{"formula": "wolframite-type ScTaO4", "sg": "P2/c", "case": "(001) surface, 10.3 Å film", "xc": "PBEsol", "ionization energy [eV]": 6.76}
{"formula": "wurtzite AlSb", "sg": "P63mc", "case": "(11-20) surface, 8.7 Å film", "measured": "AlSb (phase not stated): ionisation energy = 5.22 eV (photothreshold)", "xc": "r²SCAN", "ionization energy [eV]": 5.31}
{"formula": "α-SnO", "sg": "P4/nmm", "case": "sheet, 2 layers", "measured": "SnO (P4/nmm): ionisation energy = 4.65 eV (film, p-type, measured in air, photoelectron spectroscopy in air)", "xc": "PBEsol", "ionization energy [eV]": 4.59}
{"formula": "(001) theta-Al2O3 surface", "case": "22.0 Å thick film", "xc": "r²SCAN", "ionization energy [eV]": 6.85}
{"formula": "(100) KLaTi2O6 surface", "sg": "I-42m, #121", "case": "5.5 Å thick film", "xc": "PBEsol", "ionization energy [eV]": 5.13}
{"formula": "Hf2ZrS4Te2", "case": "neutral hafnium vacancy in a sheet, cell size N_atoms = 36", "xc": "PBEsol", "ionization energy [eV]": 5.66}
{"formula": "Ga4P2AsSb", "sg": "Cm", "case": "(010) surface, 10.0 Å film", "xc": "PBEsol", "ionization energy [eV]": 4.98}
{"formula": "(010) CaZnF4 surface", "sg": "Cmmm, #65", "case": "7.1 Å thick film", "xc": "PBE0@PBE", "ionization energy [eV]": 10.51}
{"formula": "ordered In0.5Ga0.5S", "sg": "P63mc, #186", "case": "atomically thin sheet, layer count 1", "xc": "RPBE+D3", "remark": "doubtful", "ionization energy [eV]": 6.47}
{"formula": "3R-WS2", "sg": "R3m, #160", "case": "atomically thin sheet, 2L", "measured": "WS2 (R3m): ionisation energy = 5.74 eV (film, 1 layer)", "xc": "LDA", "remark": "doubtful", "ionization energy [eV]": 5.43}
{"formula": "(11-20) PbSb2O6 surface", "sg": "P-31m, #162", "case": "10.8 Å thick film", "xc": "PBEsol", "ionization energy [eV]": 7.25}
{"formula": "ordered AlTe0.5S0.5", "case": "atomically thin sheet", "xc": "PBEsol", "remark": "doubtful", "ionization energy [eV]": 4.82}
{"formula": "(11-20) YAlO3 surface", "sg": "R-3c, #167", "case": "5.3 Å thick film", "xc": "PBE", "ionization energy [eV]": 6.23}
{"formula": "HfSnS4", "sg": "C2/m, #12", "case": "atomically thin sheet, layer count 1", "xc": "LDA", "ionization energy [eV]": 6.68}
{"formula": "(11-20) ordered Zn0.5Hg0.5Te surface", "sg": "R3m, #160", "case": "6.8 Å thick film", "xc": "r2SCAN+rVV10", "ionization energy [eV]": 5.36}
{"formula": "(010) ordered SnS1.5Te0.5 surface", "sg": "Imm2, #44", "case": "8.0 Å thick film", "xc": "PBE", "ionization energy [eV]": 5.70}